When a PdSe2(110) slab [Pa-3, #205] (d_slab = 6.6 Å) is calculated with DFT (PBE), the surface energy is 0.48 J/m2.
We ran DFT (PBEsol) on the (11-20) surface of InGaNSb [P3m1] (3.9 Å film) and found that its ionisation energy is 4.96 eV.
When a neutral N vacancy (next to 3 Sc and 3 Y) in YScAlN3 [P3m1] (24-atom cell, from the pure elements) is calculated with DFT (PBE), the formation energy is 3.85 eV.
We ran revPBE on a ZrN(10-10) slab [P63/mmc, #194] (d_slab = 11.0 Å) and found that its DOS within ~0.2 eV of E_F is 0.364 states/eV per atom.
We ran DFT (PBEsol) on a manganese dopant on a chromium site in CuCrO2 [C2/m, #12] (sublattice concentration 1/8) and found that its unit-cell edge length a is 4.936 Å, its b lattice parameter is 2.978 Å, its length of lattice vector c is 5.964 Å, its average distance from the dopant site to its 6 nearest neighbors is 2.007 Å and its volumetric strain based on volume per atom is 0.625 %.
We ran RPBE on Hf4Sn2SiGeO16 [P-4m2, #115] (remark: doubtful: it includes the strain energy of another functional's geometry) and found that its ΔH_mix relative to Hf2SnSiO8 (I-4m2) and Hf2SnGeO8 (I-4m2) is 1.437 meV atom⁻¹.
We ran HSE06@PBE on a BaCP2(10-10) slab [R-3m, #166] (d_slab = 9.0 Å) and found that its ionisation energy is 4.77 eV.
As measured, HfC (Fm-3m) has a work function of 3.3 eV (approximate value). We ran WC on a rock-salt HfC(001) slab [Fm-3m, #225] (d_slab = 18.4 Å) and found that its work function is 3.98 eV.
We ran PBE+D3(BJ) on a neutral vacancy on the hafnium sublattice (next to 6 Se) in Hf2Se3Te [P21/m, #11] (24-atom cell, chemical potentials of the pure elements) and found that its formation energy is 6.11 eV.
We ran DFT (PBEsol) on a two-dimensional crystal of In3AlGa2S3Se3 and found that its average two-dimensional elastic modulus E_2D is 62.85 N/m.
When a neutral vacancy on the oxygen sublattice in KPd2O3 [R-3m, #166] (24-atom cell, chemical potentials of the pure elements) is calculated with r2SCAN meta-GGA, the formation energy is 2.38 eV.
In experiments on ThGeO4 (I41/amd), the volume is 14.24 Å³/atom (diffraction). When scheelite-type ThGeO4 is calculated with DFT (PBEsol), the cell volume per atom is 12.6 Å3/atom.